{"formula": "CuNiP", "sg": "P4/nmm, tetragonal", "xc": "DFT (r2SCAN)", "density [g/cm³]": 7.056, "mean distance to the nearest neighbour [Å]": 2.269, "lattice constant a [Å]": 3.611, "lattice constant c [Å]": 5.532, "mean distance from the Cu site to its first shell of neighbours [Å]": 2.262}
{"formula": "monoclinic Ga2O3", "case": "-2.4% uniaxial strain along [100]", "experimental value": "unstrained Ga2O3 (C2/m): volume = 10.44 Å³/atom (273 K, diffraction)", "xc": "GFN1-xTB (tight binding)", "volume [Å³ per atom]": 11.1}
{"formula": "hexagonal La2O3", "sg": "P-3m1, trigonal", "xc": "PET-OMAD-S (machine-learned potential)", "remark": "doubtful: it relaxed to a cell whose proportions differ from the given one's by over 8%", "lowest optical phonon at the zone centre (negative if imaginary) [cm⁻¹]": 116.2}
{"formula": "GeSH2", "sg": "Cm", "xc": "DD-RSH-CAM", "theoretical band gap [eV]": 3.61}
{"formula": "KCu4P3", "sg": "R-3m", "xc": "DFT (r2SCAN)", "density [g/cm³]": 4.639, "mean distance to the nearest neighbour [Å]": 2.395, "lattice constant a [Å]": 3.837, "lattice constant c [Å]": 32.53, "mean distance from the Cu site to its first shell of neighbours [Å]": 2.313}
{"formula": "Sb2Ti4O11", "sg": "C2/m, monoclinic", "xc": "hybrid DFT (HSE06)", "theoretical smallest direct gap [eV]": 3.654}
{"formula": "CaNiSn3", "sg": "I4mm, tetragonal", "xc": "hybrid DFT (HSE06)", "bulk modulus [GPa]": 66}
{"formula": "Al6WO12", "sg": "R-3", "xc": "AM05", "remark": "doubtful", "electron effective mass [electron masses]": 5.99}